DFT results

compound & symmetry & case & method & remark & result & observed \\
\hline
HfN$_5$V$_2$Zr$_2$ & R$\bar{3}$m, no. 166 & - & DFT-PBEsol & - & formation energy from the elements -1.61 eV per atom & - \\
NbO$_2$ (niobium dioxide) & I4$_1$/amd, no. 141 & -1% axial strain in the [110] direction & DFT-r2SCAN & - & ⟨ε$_⊥$⟩ 0.359 % & - \\
NiSi (nickel monosilicide) & Pmmn, no. 59 & -0.75% axial strain in the [100] direction & DFT-r2SCAN & - & cell parameter a 2.927 Å; b 3.298 Å; length of lattice vector c 4.675 Å; density 6.387 g/cm3; average nearest-neighbor distance ⟨d$_{NN}$⟩ 2.337 Å; shortest center-to-vertex distance in the Si coordination polyhedron 2.337 Å & NiSi (Pmmn): a = 3.021 Å (synchrotron powder XRD, on the paper's own axes); unstrained NiSi (orthorhombic, Pnma): density = 5.92 g/cm³ (theoretical density) \\
CdBrI & - & sheet, +0.8% biaxial strain in its plane & DFT-PBE & doubtful & ionisation energy 6.69 eV & - \\
Sr$_2$AlTaO$_6$ (strontium aluminum tantalate) & P4/mmm, no. 123 & in the unit cell of Ba$_2$AlTaO$_6$ & HSE06@PBE & - & calculated VBM–CBM gap 3.10 eV & - \\
FePd & Pm$\bar{3}$m, no. 221 & - & WC & not the ground state & total magnetic moment per atom 1.69 μB per atom & Fe0.5Pd0.5 (alloy, Fm-3m): saturation moment per atom = 1.604 μB \\
PbSb$_2$O$_6$ (lead metaantimonate) & P$\bar{3}$1m, no. 162 & +2.4% biaxial strain parallel to (10$\bar{1}$0), zero out-of-plane strain & DFT-PBEsol & - & hole effective mass m$_h$* harmonically averaged over directions 0.701 mₑ; total energy per atom referenced to zero strain 11.04 meV atom⁻¹; mean in-plane normal stress in the tension-positive convention 4.755 GPa & - \\
HfO$_3$Sn & R$\bar{3}$, no. 148 & +3% biaxial strain parallel to (0001), zero out-of-plane strain & DFT (LDA) & - & calculated VBM–CBM gap 2.33 eV & - \\